Task: estimate the PBEsol result for a (10-10) slab of ditantalum carbide (Ta2C) (approx. thickness 8 Å, W instead of the outermost Ta).
Answer: vacuum work function 4.12 eV

Task: estimate the revPBE result for the (111) surface of IrAl3 (space group Pm-3m) (6.7 Å film).
Answer: vacuum work function 4.56 eV

Task: estimate the r2SCAN result for TaWMo2(010) surface (space group #35) (slab thickness = 11.4 Å).
Answer: vacuum work function 4.68 eV

Task: estimate the PBE+D3(BJ) result for a sheet of ZrSeTe (space group P3m1) (1 layer).
Answer: vacuum work function 4.88 eV

Q: What does r2SCAN give for LiBi(110) surface (space group #123) (slab thickness = 18.8 Å) (remark: doubtful: the k-mesh, or the interpolation on it, may be too coarse)?
A: The vacuum work function is 3.86 eV.

Q: What does vdW-DF-C09 give for a free-standing 2D crystal of PdTa2S2Se4 (space group #12) (1-layer-thick film)?
A: The vacuum work function is 5.44 eV.

Task: estimate the PBEsol result for Sn2STe(11-20) surface (space group #166) (slab thickness = 6.4 Å).
Answer: vacuum work function 4.34 eV

Task: estimate the PW91 result for the (100) surface of Au3CuSn4 (space group C2/m) (5.5 Å film).
Answer: vacuum work function 4.18 eV

Task: estimate the r2SCAN result for a free-standing 2D crystal of niobium(IV) selenide (NbSe2) (space group #194) (number of layers: 2).
Answer: vacuum work function 5.71 eV
Measurements on NbSe2 (P63/mmc) find a work function of 5.9 eV.

Task: estimate the PBEsol result for W2Mo(10-10) surface (space group #164) (slab thickness = 3.9 Å).
Answer: vacuum work function 4.35 eV

Q: What does PBEsol give for the (0001) surface of alpha-B (space group R-3m) (8.3 Å film)?
A: The vacuum work function is 4.91 eV.
In experiments on B (phase not stated), the work function is 4.6 eV (contact potential).

Task: estimate the PBEsol result for a free-standing 2D crystal of Fe2SSe (space group #99) (number of layers: 2) (remark: doubtful).
Answer: vacuum work function 4.81 eV

Task: estimate the r²SCAN+rVV10 result for ε-iron monosilicide(001) surface (slab thickness = 11.1 Å) (remark: doubtful).
Answer: vacuum work function 4.66 eV

Task: estimate the PBEsol result for TiSiGe(100) surface (space group #43) (slab thickness = 4.9 Å).
Answer: vacuum work function 4.74 eV

Task: estimate the r2SCAN result for WGeSi(001) surface (space group #63) (slab thickness = 7.0 Å).
Answer: vacuum work function 4.39 eV

Q: What does PBE give for a (10-10) slab of PdAuSn2 (ca. 15 Å thick)?
A: The vacuum work function is 4.23 eV.

Task: estimate the r²SCAN+rVV10 result for LaMnAs(100) surface (space group #129) (slab thickness = 8.0 Å) (remark: doubtful).
Answer: vacuum work function 2.73 eV

Task: estimate the PBE result for HfZrCN(11-20) surface (space group #156) (slab thickness = 6.4 Å).
Answer: vacuum work function 3.51 eV

Q: What does r2SCAN give for W2MoGeSi5(010) surface (space group #8) (slab thickness = 6.8 Å)?
A: The vacuum work function is 4.31 eV.

Q: What does PBEsol give for PtPdGeSi(010) surface (space group #26) (slab thickness = 12.2 Å)?
A: The vacuum work function is 4.37 eV.

Q: What does PBEsol give for MnFeB2(100) surface (space group #31) (slab thickness = 4.4 Å)?
A: The vacuum work function is 4.88 eV.

Task: estimate the PBE result for Ti2HfCN2(010) surface (space group #71) (slab thickness = 4.4 Å).
Answer: vacuum work function 2.68 eV

Task: estimate the r2SCAN result for MnFe2Co(110) surface (space group #99) (slab thickness = 3.9 Å).
Answer: vacuum work function 4.47 eV

Task: estimate the r2SCAN result for PdNi3Si4(010) surface (space group #11) (slab thickness = 8.5 Å).
Answer: vacuum work function 4.80 eV